ZrGeSi [#63] by r²SCAN → formation energy -0.6 eV/atom
Zn56Mg7GeO64 [#8] by r²SCAN → ρ 5.39 g cm⁻³, energy above the lowest-energy combination of other phases 22 meV per atom, cohesive energy (E_coh) 3.95 eV/atom, D(EF) 0.02 per eV per atom
TcTi [#221] by r²SCAN → mean atomic volume 15 Å³/atom [experimental value: volume 15.04 Å³/atom (diffraction)]
NiNb2Si2 [#71], (011) slab, nonmagnetic calculation by r²SCAN → surface energy σ 2.5 J m⁻²
CuBe15O16 [Cm] by r²SCAN → incompressibility 218 GPa
GdTa3O9 [Pnma], neutral O vacancy, O-rich by r²SCAN → E_f 5.4 eV
Sn15Zn16CrSb16As16 [#1] by r2SCAN+rVV10 → largest site-resolved magnetic moment 2.97 μ_B, μ0M 0.00 T, energy of the lowest non-ferromagnetic order relative to the ferromagnetic state -15 meV per magnetic atom
Sn4Sr3Sb [#140], (100) slab by r2SCAN+rVV10 → work function φ 3.5 eV
PrTeI [#59] by HSE06 (remark: 4f moments left out) → net spin moment 0.0 Bohr magnetons per atom
SnNi3Li2O8 [#12] by r2SCAN+U → net spin moment 0.1 Bohr magnetons per atom
Cd3NaO4 [#65] by r²SCAN (remark: 100% if the elements aren't told apart) → surface area fraction of the dominant form on the equilibrium crystal shape 65 %
SnAl2Te [#115] by r2SCAN+rVV10 → formation energy -0.1 eV/atom
PrAsO3 [#11] by DD-r2SCANH (remark: 4f levels left out) → minimum direct energy gap less the fundamental gap with the dielectric-dependent hybrid DD-r²SCANH 0.00 eV
Mg2Ni2Ta2O9 [P-3c1] by r2SCAN+U+rVV10 → net spin moment 0.0 Bohr magnetons per atom
Pr3BiO6 [Ia-3], (111) surface by r²SCAN → surface energy σ 0.7 J m⁻²
AlZr4N2 [#194] by r²SCAN → formation energy -1.3 eV/atom